DFT results

NiTi in P31m, at 8 GPa / EAM (force field) (remark: doubtful) / volume 13.4 Å³/atom [observed: NiTi (P21/m) at ambient pressure: volume 13.64 Å³/atom (diffraction)]
AlGa₅P₃As₃ in P3m1, trigonal / PET-OMAD-S (machine-learned potential) (remark: without LO-TO splitting) / maximum zone-center phonon frequency (no LO-TO splitting) 433 cm⁻¹
Mg3P2O8 in Cmce / MS-PBEl / electron effective mass m* 0.44 m_0
HgMn₂C in R3̄m, rhombohedral / mBEEF / magnetization M 1.36 μB per atom
Sc2BiSbO6 in R3 / HSEsol / calculated electronic band gap 4.16 eV
MgC₂ (magnesium dicarbide) in P4₂/mnm, tetragonal / r²SCAN / directionally averaged hole effective mass (harmonic mean) 1.412 m_0
Hf2FePtSb2 in I-42d, +2.4% biaxial strain in the (001) plane, other dimensions held / GGA-PBEsol / average of the two in-plane principal stresses (tension taken as positive) 7.625 GPa
Sc3GaAl4N8 in Cm / GGA-PBEsol / electron effective mass m* 0.34 m_0
AlIn₄P₄Sb in R3m, rhombohedral / SCAN (remark: doubtful: it includes the strain energy of another functional's geometry) / ΔE_f -0.31 eV/atom
Mg₆Ba₅ in P6̄m2, hexagonal / HSE / calculated electronic band gap 0.00 eV
GaNi₅P in P4/mmm, tetragonal, under biaxial strain of -1% in the (100) plane / HSE03 / average DOS within approximately ±0.2 eV of the Fermi level 0.107 states/eV per atom / strain energy 2.158 meV per atom / average of the two in-plane principal stresses (tension taken as positive) -3.115 GPa
C₈H₆S₂ in P2₁/c, monoclinic, +1.5% uniaxial deformation along [001], cell otherwise fixed / r2SCAN+D3(BJ) (remark: doubtful) / directionally averaged hole effective mass (harmonic mean) 4.071 m_0
GeSi10C5 in P3m1 / GGA-PBEsol / average DOS within approximately ±0.4 eV of the Fermi level 0.251 states/eV per atom
BiBr₂I in P6₃/mmc, hexagonal / WC (remark: doubtful: it includes the strain energy of another functional's geometry) / ΔE_f -0.32 eV/atom
Zn₂HgBeSe₄ in R3m, rhombohedral, under uniaxial strain of +2% in the [0001] direction / PET-OMat-S+D3(BJ) (machine-learned potential) / volume 22.8 Å³/atom
Ag₄Ni in Immm, orthorhombic / SevenNet-l3i5 (machine-learned potential) / compression modulus 114 GPa